First-principles data

compound; symmetry; system; method; remark; result; measured
MgAuCu2; I4/mmm; -; DFT-r2SCAN; -; "DOS within ~0.2 eV of EF 0.281 states/eV per atom; average vF 11.40 10⁵ m/s"; -
lutetium oxide (Lu2O3); R-3c, No. 167; (0001) face, t_film = 7.4 Å; DFT-PBEsol; -; computed band gap 2.29 eV; bulk Lu2O3 (Ia-3): band gap 5.5 eV (optical edge)
titanium nickel boride (Ti2NiB2); P4/mbm, No. 127; Fe at the Ni position (Fe_Ni), sublattice concentration 1/8; DFT-r2SCAN; -; ΔE_sub 0.28 eV; -
Ta3Al2 intermetallic; P4/mbm, No. 127; -; vdW-DF3-opt2; doubtful: it includes the strain energy of another functional's geometry; formation enthalpy -0.20 eV/atom; -
LaY3AgAu intermetallic; I4/mmm, No. 139; -; DFT-r2SCAN; -; "DOS within ~0.4 eV of EF 0.994 states/eV per atom; Voigt–Reuss–Hill shear modulus 25.17 GPa; Young's modulus (Voigt–Reuss–Hill average) 64.90 GPa; ω_max(Γ) of the simulation cell 151.2 cm-1; mixing enthalpy with respect to P4/mmm LaY3Ag2 and P4/mmm LaY3Au2 -2.561 meV/atom; ν_VRH 0.289"; -
Ta2W2S5Se3; P3m1; neutral Se vacancy (site 3 of 3), 36-atom cell; rev-vdW-DF2; -; DOS within ~0.4 eV of EF 0.325 states/eV per atom; -
Mg3In2Ga intermetallic; Cmmm, No. 65; (010) face, t_film = 20.4 Å; HSEsol; -; work function φ 3.90 eV; -
Nb14FePt intermetallic; P4/mmm, No. 123; neutral missing Nb atom (v_Nb) (site 3 of 5), 32 atoms per supercell, pure elements as reference; DFT-HSE06; doubtful: it includes the strain energy of another functional's geometry; E_f 1.85 eV; -
lanthanum tin oxide (La3SnO2); I4/mmm, No. 139; H at the O position (H_O), sublattice concentration 1/10; MACE-MPA-0 (machine-learned potential); -; ΔE_sub 5.18 eV; -
Sc3Cu2Zn intermetallic; P4/mmm, No. 123; Hg at the Zn position (Hg_Zn), sublattice concentration 1/4; DFT-r2SCAN; -; DOS within ~0.4 eV of EF 0.693 states/eV per atom; -
HRhS2; Pmn2_1, No. 31; -; MACE-MPA-0+D3(BJ) (machine-learned potential); -; formation enthalpy -0.43 eV/atom; -
Ti8Mn2CoRh5 intermetallic; I4/mmm, No. 139; -; DFT-r2SCAN; -; "DOS within ~0.4 eV of EF 0.706 states/eV per atom; spin polarisation near the Fermi level 10.44 %; maximum atom-resolved spin moment 1.582 μ_B"; -